Simulation summary

SevenNet-l3i5 (machine-learned potential) gives Ca2F2S in #164 a volume of 17.7 Å³ per atom.
GGA-PBEsol gives MgPb2Zn3Te6 in P3m1 a volume of 33.8 Å³ per atom.
GGA-PBEsol gives AgCuHgGeTe4 in C2 (I-4 order) a volume of 29.6 Å³ per atom.
MACE-MPA-0 (machine-learned potential) gives MgVRh4Ga2 in P4/mmm a volume of 14.1 Å³ per atom.
SevenNet-0 (machine-learned potential) gives Fe5Ni4Si3 in C2/m (remark: doubtful: it relaxed to a cell whose proportions differ from the given one's by over 8%) a volume of 10.9 Å³ per atom.
GGA-PBEsol gives Ta7Ni in I4/mmm (at 4.5 GPa) a volume of 16.5 Å³ per atom.
GGA-PBEsol predicts that ordered AgBS1.5Se0.5 in #1 (ordering with P1 symmetry, 40% of pairs unlike) has a volume of 16.3 Å³ per atom.
GGA-PBEsol gives Br2CrFGa in #123 (FM) a volume of 21.4 Å³ per atom.
LDA gives C3H5N3O8 in Cmc21 a volume of 9.2 Å³ per atom. Experiment gives it a volume of 10.48 Å³/atom (293 K, diffraction).
GGA-PBEsol predicts that PbSe3TeZn3 in #44 has a volume of 26.0 Å³ per atom.
r²SCAN gives Hf2RuTa in #123 a volume of 18.4 Å³ per atom.
r²SCAN+rVV10 gives BrCl3Fr3K in #38 a volume of 42.0 Å³ per atom.
r²SCAN gives Nb11Ta in Cmmm (at 3 GPa) a volume of 17.7 Å³ per atom.
PET-OMat-S (machine-learned potential) predicts that A15 AuNb3 (uniaxial strain ∥ [001]: +0.75%) has a volume of 18.1 Å³ per atom. Experiment gives unstrained AuNb3 (Pm-3n) a volume of 17.73 Å³/atom (diffraction).
BEEF-vdW gives BCoCu2Mg in #123 a volume of 12.4 Å³ per atom.
LDA+U gives Bi2O6U in #164 a volume of 13.5 Å³ per atom.
HSE06 predicts that ScAl2N3 in Amm2 has a volume of 11.0 Å³ per atom.
MACE-MPA-0 (machine-learned potential) gives Co2Pd2Cu3 in Imm2 a volume of 12.8 Å³ per atom.
rev-vdW-DF2 predicts that As2Sb2Te3 in #6 (under 6 GPa pressure) has a volume of 26.2 Å³ per atom.
HSE06 predicts that Co6GeZn in #123 (FM) (remark: doubtful) has a volume of 12.1 Å³ per atom.
PET-OMat-S (machine-learned potential) predicts that ZrPdCuIn in F-43m has a volume of 17.4 Å³ per atom.
GGA-PBEsol gives S3W2 in #11 ((001) in-plane biaxial strain of +1%) a volume of 16.2 Å³ per atom.
GGA-PBEsol predicts that ordered Mg0.25Hg0.75Te in #215 has a volume of 34.2 Å³ per atom.
GGA-PBEsol predicts that FHMgO in #31 has a volume of 8.7 Å³ per atom. Experimentally, FHMgO (Pnma) has a volume of 9.10 Å³/atom (diffraction).
PET-MAD-S 1.6 (machine-learned potential) predicts that hexaindium heptasulfide (In6S7) in #11 (uniaxial strain ∥ [010]: -1.6%) has a volume of 23.2 Å³ per atom. Experiment gives unstrained In6S7 (P21/m) a volume of 22.86 Å³/atom (diffraction).
GGA-PBEsol predicts that Co6Si6Zr in #191 has a volume of 11.7 Å³ per atom.
r²SCAN predicts that Cu2ZnSnO4 in P-1 (C2/m order) has a volume of 12.5 Å³ per atom.
MACE-MPA-0 (machine-learned potential) gives Fe2PbSi in #123 a volume of 15.8 Å³ per atom.
r²SCAN gives Ga6NP5 in #156 ((0001) in-plane biaxial strain of +0.5%) a volume of 18.9 Å³ per atom.
rVV10 predicts that C18H8N4O2 in #12 has a volume of 9.6 Å³ per atom. When it is measured, the volume is 10.04 Å³/atom (296 K, diffraction).
HSE06 gives lead monosulfide (PbS) in #38 a volume of 32.4 Å³ per atom. In experiments on PbS (Fm-3m), the volume is 25.91 Å³/atom (150 K, diffraction).
r²SCAN gives ordered NbPd2In0.5Ga0.5 in #47 a volume of 16.0 Å³ per atom.